## Ba2CdUO6 (space group Fm-3m, No. 225)
PBEsol results
average volume per atom: 15.9 Å³ per atom

## C6H8B2O4 (space group P-1, No. 2)
r²SCAN+D3(BJ) results
remark: doubtful
hole effective mass (harmonic mean over directions): 1.522 m_0

## CaTaN2 (space group I41/amd, No. 141)
RPA@r²SCAN results
ΔE_f: -1.09 eV/atom
expt.: CaTaN2 (R-3m): formation enthalpy = -643.7 kJ/mol, or -1.668 eV/atom (powder, high-temperature oxide melt drop solution calorimetry)

## Zr3NbGa2C2 (space group P-3m1, No. 164), P-3m1 ordered phase, 17% dissimilar pairs
vdW-DF results
calculated bandgap: 0.00 eV

## ordered In0.5Ga0.5As (space group Fd-3m, No. 227)
HSE06 results
remark: doubtful: it includes the strain energy of another functional's geometry
energy difference ΔE with respect to the P4/mmm ordered configuration: -29.96 meV/atom

## Fe3Sn (space group P63/mmc, No. 194), (10-10) plane strained biaxially by +1%
PET-OMat-S (machine-learned potential) results
E_strained − E_unstrained: 1.763 meV/atom
average in-plane normal stress (+ tensile, − compressive): 1.970 GPa

## NbV5 (space group P-3m1, No. 164), uniaxial [0001] strain of -2%
MACE-MPA-0 (machine-learned potential) results
E_strained − E_unstrained: 0.908 meV/atom
applied uniaxial stress (σ > 0 for tension): -0.896 GPa

## HP1-SiS2 (space group P21/c)
N12-SX results
calculated bandgap: 4.36 eV

## ordered TiTe0.5Se0.5 (space group P-6m2, No. 187)
HSE06 results
calculated bandgap: 0.00 eV

## Rb2LiAlH6 (space group Fm-3m)
r2SCAN results
transverse sound velocity v_t of the polycrystalline aggregate: 2.703 km s⁻¹
Debye temperature from elastic wave velocities: 377.9 K

## WTiSn2Se8 (space group C2/m, No. 12), (001) plane strained biaxially by +0.5%
MACE-MPA-0 (machine-learned potential) results
E_strained − E_unstrained: 0.222 meV/atom
average in-plane normal stress (+ tensile, − compressive): 0.272 GPa

## NaGaCl3Br (space group Cm, No. 8), Cm ordered phase, 44% dissimilar pairs
r2SCAN results
energy difference ΔE with respect to the P1 ordered configuration: -1.383 meV/atom